Calculations on In4PBiSb2 in R3m with r²SCAN (remark: without LO-TO splitting) yield a highest zone-center phonon of 294 cm-1. With MACE-MPA-0 (machine-learned potential), we obtain for C1 Hf1 N2 Nb2 in I4mm (remark: without LO-TO splitting) a highest zone-center phonon of 573 cm-1. With rigid-ion Morse (force field), we obtain for O8 Sr6 Zr1 in Fm-3m (remark: without LO-TO splitting) a highest zone-center phonon of 682 cm-1. Calculations on As1 Ca2 Mg1 P1 in Cmc21 (+2.4% biaxial strain in the (010) plane, other dimensions held) with PBEsol (remark: without LO-TO splitting) yield a highest zone-center phonon of 327 cm-1. Calculations on Al1 Cd1 Zr2 in P4/mmm with PBEsol (remark: without LO-TO splitting) yield a highest zone-center phonon of 315 cm-1. Calculations on Ga4 N1 P2 Sb1 in P3m1 (-1% uniaxial strain along [1-100]) with r²SCAN (remark: without LO-TO splitting) yield a highest zone-center phonon of 602 cm-1. With r²SCAN, we obtain for Pb9 Si1 Sn2 in P3m1 (remark: without LO-TO splitting) a highest zone-center phonon of 268 cm-1. With r²SCAN, we obtain for ScInN2 in Cmmm (remark: without LO-TO splitting) a highest zone-center phonon of 562 cm-1. With r²SCAN, we obtain for Ir1 Mo3 Nb4 in Pmmm (remark: without LO-TO splitting) a highest zone-center phonon of 255 cm-1. Calculations on Ag1 Al1 S2 in Pna21 (at 6 GPa) with r²SCAN (remark: without LO-TO splitting) yield a highest zone-center phonon of 502 cm-1. Calculations on In2Te5 in I4/m (-4.5% biaxial strain in the (001) plane) with r²SCAN (remark: without LO-TO splitting) yield a highest zone-center phonon of 194 cm-1. Calculations on Ga1 Hf1 Mg1 Zn1 in Pmmm with MACE-MPA-0 (machine-learned potential) (remark: without LO-TO splitting) yield a highest zone-center phonon of 255 cm-1. Calculations on cadmoselite (CdSe) (at 8 GPa) with PBEsol (remark: without LO-TO splitting) yield a highest zone-center phonon of 225 cm-1. Calculations on L12 Ni3Si (+2% uniaxial strain along [110], other dimensions held) with PET-OMAD-S (machine-learned potential) (remark: without LO-TO splitting) yield a highest zone-center phonon of 324 cm-1. With PBEsol, we obtain for Mg1 O6 P3 Rb1 in R3 (remark: without LO-TO splitting) a highest zone-center phonon of 1059 cm-1. Calculations on Cu1 Ga1 Ir1 Zn1 in F-43m with PBEsol (remark: without LO-TO splitting) yield a highest zone-center phonon of 205 cm-1. As measured, BeSe (F-43m) has a highest zone-centre phonon of 501 cm⁻¹ (film, Raman scattering). Calculations on BeSe in P42/mnm (-1% uniaxial strain along [001]) with r²SCAN (remark: without LO-TO splitting) yield a highest zone-center phonon of 572 cm-1. In experiments on CdS (F-43m), the highest zone-centre phonon is 246 cm⁻¹ (film, 4.1 nm, 100 K, in situ resonant Raman). Calculations on hexagonal CdS (-2% uniaxial strain along [11-20]) with PBEsol (remark: without LO-TO splitting) yield a highest zone-center phonon of 298 cm-1. With rVV10, we obtain for Hg3 I2 Sb2 in P-1 (remark: doubtful: it relaxed to a cell whose proportions differ from the given one's by over 8%; without LO-TO splitting) a highest zone-center phonon of 165 cm-1. With WC, we obtain for Li2 Mg1 Sn1 Te4 in I-4 (at 3 GPa) (remark: without LO-TO splitting) a highest zone-center phonon of 404 cm-1. Calculations on Al4 N1 P3 in Amm2 (at 12 GPa) with r²SCAN (remark: without LO-TO splitting) yield a highest zone-center phonon of 645 cm-1. Calculations on F6 Pd1 Sr1 in Fm-3m with HSEsol (remark: without LO-TO splitting) yield a highest zone-center phonon of 653 cm-1. Calculations on Ca1 Ir4 Y1 in F-43m (+2% biaxial strain in the (001) plane) with r²SCAN (remark: without LO-TO splitting) yield a highest zone-center phonon of 229 cm-1. Calculations on CaAg2Se2 in P-3m1 with PET-OMAD-S (machine-learned potential) (remark: without LO-TO splitting) yield a highest zone-center phonon of 187 cm-1. With HSE06, we obtain for Ca3InO in Pm-3m (remark: without LO-TO splitting) a highest zone-center phonon of 275 cm-1. Calculations on GaNbO4 in F-43m with PBEsol (remark: without LO-TO splitting) yield a highest zone-center phonon of 1015 cm-1. With PBEsol, we obtain for Ba2 La1 O6 Ru1 in R-3 (+1% uniaxial strain along [11-20]) (remark: not the ground state; without LO-TO splitting) a highest zone-center phonon of 726 cm-1. Calculations on Ge5 La1 in Immm (+2.25% biaxial strain in the (100) plane, other dimensions held) with PBEsol (remark: without LO-TO splitting) yield a highest zone-center phonon of 200 cm-1. Calculations on ordered In0.5Ga0.5As0.25Sb0.75 in P3m1 with r²SCAN (remark: without LO-TO splitting) yield a highest zone-center phonon of 219 cm-1. Calculations on Al1 Ga1 Pd1 in P-6m2 with PBEsol (remark: without LO-TO splitting) yield a highest zone-center phonon of 229 cm-1. As measured, unstrained CuGeO3 (Pmma) has a highest zone-centre phonon of 879 cm⁻¹ (Raman scattering). Calculations on orthorhombic CuGeO3 in Pmma (+0.5% biaxial strain in the (001) plane) with rVV10 (remark: not the ground state; without LO-TO splitting) yield a highest zone-center phonon of 783 cm-1. With r²SCAN, we obtain for Au2 Hg1 S1 Se3 Sn1 in Cm (on the lattice of Ag2HgSnSSe3) (remark: doubtful: this method may have relaxed the cell to another structure than the given one; without LO-TO splitting) a highest zone-center phonon of 317 cm-1.